Computed values

BiGeSb₃Se₇ (space group P3m1, no. 156) | rVV10 | density 5.972 g/cm³ | mean distance to the nearest neighbour 2.884 Å | lattice constant a 4.137 Å | lattice constant c 22.50 Å | mean distance from the Se site to its first shell of neighbours 2.953 Å
zirconium silicon selenide (space group P4/nmm, no. 129) | PBEsol | density 6.094 g/cm³ | mean distance to the nearest neighbour 2.673 Å | lattice constant a 3.595 Å | lattice constant c 8.359 Å | mean distance from the Se site to its 5 nearest neighbours 2.802 Å [measured: density 5.98 g/cm³ (tetragonal, X-ray density), a = 3.63, c = 8.36 Å (PbFCl type, X-ray diffraction)]
Ta3Ru3Ge2Si (space group P-6) | PBEsol | density 12.60 g/cm³ | mean distance to the nearest neighbour 2.508 Å | lattice constant a 6.377 Å | lattice constant c 3.816 Å | mean distance from the Ru site to its 12 nearest neighbours 2.760 Å
zirconium disulfide (space group P3̄m1, no. 164) | PBE+D3(BJ) | density 3.947 g/cm³ | mean distance to the nearest neighbour 2.557 Å | lattice constant a 3.633 Å | lattice constant c 5.717 Å | mean distance from the Zr site to its 6 nearest neighbours 2.557 Å [measured: density 3.87 g/cm³ (C6 (CdI2 type), 298 K), a = 3.667 Å]
ordered CdS₀.₅Se₀.₅ (space group P3m1, no. 156) | PBE | density 4.981 g/cm³ | mean distance to the nearest neighbour 2.610 Å | lattice constant a 4.293 Å | lattice constant c 14.03 Å | mean distance from the Cd site to its 4 nearest neighbours 2.630 Å
C₂Na₂Pt (space group P3̄m1, no. 164) | r2SCAN | density 4.875 g/cm³ | mean distance to the nearest neighbour 1.956 Å | lattice constant a 4.481 Å | lattice constant c 5.193 Å | mean distance from the Na site to its 15 nearest neighbours 3.218 Å [measured: a = 4.503, c = 5.205 Å (powder)]
calcite-type InBO3 (space group R-3c) | PBE | density 5.294 g/cm³ | mean distance to the nearest neighbour 1.550 Å | lattice constant a 4.896 Å | lattice constant c 15.74 Å | mean distance from the In site to its 6 nearest neighbours 2.201 Å [measured: a = 4.823, c = 15.456 Å (calcite type)]
Cd2Bi2O7 (space group Fd-3m) | PBEsol | density 8.178 g/cm³ | mean distance to the nearest neighbour 2.155 Å | lattice constant a 10.70 Å | mean distance from the Bi site to its 6 nearest neighbours 2.094 Å